Simulation summary

DFT (PBEsol) predicts that the (110) surface of ZrSiO4 (I41/amd) (4.7 Å film) has an ionization energy of 7.8 eV.

DFT (PBE) predicts that Pb3CdS4 (R-3m, No. 166) has an elastic constant C13 of 42.76 GPa, an elastic constant C33 of 85.17 GPa, an elastic constant C44 of 26.97 GPa, a Poisson's ratio (Hill average) of 0.328, a longitudinal speed of sound in a polycrystal of 3.507 km/s and a transverse speed of sound in a polycrystal of 1.774 km/s.

PBE0 gives Lu substituting for Ba in tetragonal BaO2 (I4/mmm) (1 in 8) a theoretical gap between filled and empty levels of 3.739 eV, a net spin moment of the cell of 1 μB and a largest spin moment on one atom of 0.493 μB.

revPBE gives MoB4 (molybdenum tetraboride) (Immm, No. 71) a density of states within about 0.4 eV of the Fermi level of 0.105 states/eV per atom.

r2SCAN+rVV10 predicts that MoW2O9 (Cmmm) has a hole mass (harmonic mean over directions) of 1.863 m_e, a shear modulus (Hill average) of 119.2 GPa, a Young's modulus (Hill average) of 295.5 GPa, a highest zone-centre vibration of the computed cell of 985.7 cm⁻¹, a Poisson's ratio (Hill average) of 0.240 and a longitudinal speed of sound in a polycrystal of 7.842 km/s.

PBE+D3 gives LiHg3 (P63/mmc) (under +1.2% of biaxial strain in the (0001) plane) a density of states within about 0.4 eV of the Fermi level of 0.281 states/eV per atom.

HSE06@PBE predicts that a 2D sheet of Sn3SSe5 (R3, No. 146) (2 layers) has a theoretical band gap of 1.4 eV. Experimentally, bulk Sn3SSe5 (alloy, P-3m1) has an optical gap of 1.41 eV (300 K, piezoreflectance).

PET-OMAD-S (machine-learned potential) predicts that InGaAs2(010) (Cm, No. 8) (6.2 Å film) has a surface energy of 0.6 J/m².